DFT results

With r2SCAN+SOC, we obtain for Rh3 V1 (space group R-3m, no. 166) a cell volume per atom of 13 Å^3/atom. When Rh3 V1 (Pm-3m) is measured, the volume is 13.66 Å³/atom (diffraction).
Calculations on Au1 Pt2 (space group I4/mmm, no. 139) with GGA-PBEsol yield a DOS near EF (about ±0.2 eV) of 1.255 states/eV per atom and an average Fermi velocity of 3.661 10⁵ m/s.
With r²SCAN, we obtain for H2 Rb2 Se1 (space group C2/c, no. 15) (on the lattice of Rb2H2Te) a minimum optical phonon frequency ω_min at the Γ point (imaginary modes negative) of -106.4 cm⁻¹, an ε∞ (isotropic average) of 3.054 and a n_avg (long-wavelength limit, mean over directions) of 1.748.
Calculations on Sb1 Sr1 Ti1 (space group I4/mmm, no. 139) with HSE06 yield a minimum optical phonon frequency ω_min at the Γ point (imaginary modes negative) of 82.17 cm⁻¹.
Calculations on Mo1 Rh2 Ru4 Ta1 (space group P4/mmm, no. 123) with r²SCAN yield a DOS near EF (about ±0.2 eV) of 0.839 states/eV per atom.
With HSE06, we obtain for C1 Ge2 Sn1 (space group R3m, no. 160) (+1% biaxial strain in the (0001) plane) a theoretical Eg of 0.0 eV.
With PET-MAD-S 1.6 (machine-learned potential), we obtain for Au2 Si1 (space group Cmcm, no. 63) a relative energy vs. the Fm-3m polymorph of 13.33 meV atom⁻¹.
With GGA-PBEsol, we obtain for Ge2 La1 Mn1 Pd1 (space group I-4m2, no. 119) (at 10 GPa) a cell parameter a of 4.126 Å, a cell parameter along the c axis of 10.15 Å, a theoretical density of 8.562 g cm⁻³, an average nearest-neighbor distance of 2.589 Å, a shortest La–X distance (X in the first shell) of 3.164 Å and a longest La–X distance (X = first-shell neighbor) of 3.270 Å.
With WC, we obtain for Au2 K6 S1 Se3 (space group R3, no. 146) (remark: doubtful: it includes the strain energy of another functional's geometry) a ΔH_mix relative to K3AuSe2 (R-3c) and K3AuS2 (R-3c) of 1.252 meV atom⁻¹.
Calculations on Co1 Mo1 Pt1 Ta1 (space group Pmmm, no. 47) with PET-OMat-S (machine-learned potential) yield a minimum optical phonon frequency ω_min at the Γ point (imaginary modes negative) of 113.3 cm⁻¹.
Calculations on Ge1 Hg1 In2 Sr1 (space group I4mm, no. 107) (-0.8% biaxial strain in the (110) plane) with HSE06 (remark: doubtful) yield a DOS near EF (about ±0.2 eV) of 0.223 states/eV per atom.
Calculations on As1 Ca2 Mg1 P1 (space group Cmc2_1, no. 36) with TPSS yield a reciprocal of the direction-averaged inverse hole effective mass of 1.105 m₀.
Calculations on Cd1 Hg1 Mg1 Se3 (space group P-4m2, no. 115) with GGA-PBEsol yield an effective mass of electrons of 0.06 m₀.
Calculations on YTi2Rh3 (space group P4/mmm) with r²SCAN yield a 300 K lattice-scattering resistivity in the basal plane of 36.24 μΩ-cm, a phonon-induced electrical resistivity in the c direction at room temperature of 164.2 μΩ-cm, an electron-phonon coupling parameter of 0.404 and an electron MFP at room temperature of 4.704 nm.
Calculations on Ag1 Sn2 (space group Pnnm, no. 58) with HSE06 yield a formation energy from the elements of 0.2 eV/atom.
Calculations on ordered PtSe1.5Te0.5 (space group P3m1, no. 156) with rev-vdW-DF2 yield a DOS near EF (about ±0.2 eV) of 0.309 states/eV per atom.
With GGA-PBEsol, we obtain for Ga3 In1 P1 Sb3 (space group P3m1, no. 156) a cell volume per atom of 28 Å^3/atom.
Calculations on Cs3 La3 S4 Te2 (space group P1, no. 1) with GGA-PBEsol yield a cell volume per atom of 35 Å^3/atom.
With r²SCAN, we obtain for PtBiS (space group P213) a bulk modulus B0 of 105 GPa.
Calculations on Ag1 Pt1 Zr1 (space group I4mm, no. 107) with GGA-PBEsol yield a formation energy from the elements of -0.7 eV/atom.
With N12, we obtain for AuInAg2 (space group P4/mmm) an elastic stiffness c33 of 98.29 GPa, an elastic stiffness c44 of 38.23 GPa, a Poisson's ratio (Voigt–Reuss–Hill average) of 0.413, a polycrystalline longitudinal sound velocity of 3.112 km/s, a polycrystalline transverse sound velocity of 1.198 km/s and an elastic Debye temperature θD of 152.9 K.
Calculations on B1 In1 Ir1 Ni2 (space group P4/mmm, no. 123) with PET-OMat-S (machine-learned potential) yield an elastic stiffness c44 of 31.89 GPa, a Poisson's ratio (Voigt–Reuss–Hill average) of 0.358, a polycrystalline longitudinal sound velocity of 4.874 km/s, a polycrystalline transverse sound velocity of 2.289 km/s and an elastic Debye temperature θD of 326.9 K.
With GGA-PBEsol, we obtain for Br3 Ca1 Li1 (space group R3c, no. 161) a formation energy from the elements of -2.0 eV/atom.
With HSE06, we obtain for Cl2 Hg1 S2 Sb2 (space group C2/m, no. 12) (on the lattice of HgSb2Se2Cl2) a theoretical minimum direct band gap of 1.821 eV.
Calculations on marcasite-type OsAs2 with r²SCAN yield a cell parameter a of 5.423 Å, a b lattice parameter of 6.211 Å, a cell parameter along the c axis of 3.042 Å, a theoretical density of 11.02 g cm⁻³ and an average nearest-neighbor distance of 2.456 Å. In the lab, it shows a = 5.412, b = 6.19, c = 3.013 Å (on the paper's own axes) and a density of 11.191 g/cm³ (loellingite).
Calculations on Cd3 Hg2 S2 Te3 (space group Imm2, no. 44) with r²SCAN yield a formation energy from the elements of -0.5 eV/atom.
With TM, we obtain for Pt4CuAl3 (space group P4/mmm) (on the lattice of Ni4CuAl3) a DOS near EF (about ±0.2 eV) of 0.336 states/eV per atom.
With GGA-PBEsol, we obtain for Al2 Bi1 La1 O6 (space group I4mm, no. 107) an ε∞ (isotropic average) of 5.669, a n_avg (long-wavelength limit, mean over directions) of 2.381 and a double refraction (ne − no) of -0.105.
Calculations on Ga2AlB2Sb5 (space group R3m) with SCAN+rVV10 yield a formation energy from the elements of 0.2 eV/atom.
Calculations on Ag3 Ti1 (space group P6_3/mmc, no. 194) (-1% biaxial strain in the (0001) plane) with r2SCAN-L (remark: doubtful) yield a cell volume per atom of 17 Å^3/atom.
With GGA-PBEsol, we obtain for Ge1 Sc1 (space group P2_1/m, no. 11) a cell volume per atom of 19 Å^3/atom.
With GGA-PBEsol, we obtain for Co1 Ir1 Si2 Y1 (space group I-4m2, no. 119) (on the lattice of CaIrCoSi2) a DOS near EF (about ±0.2 eV) of 0.429 states/eV per atom, a ħω_p (directional average) of 4.028 eV, an ab-plane unscreened plasma frequency of 3.426 eV, a ħω_p,c of 5.020 eV, a directionally averaged resistivity–mean free path product of 15.79 10⁻¹⁶ Ω m² and a ρλ figure of merit for basal-plane transport of 19.65 10⁻¹⁶ Ω m².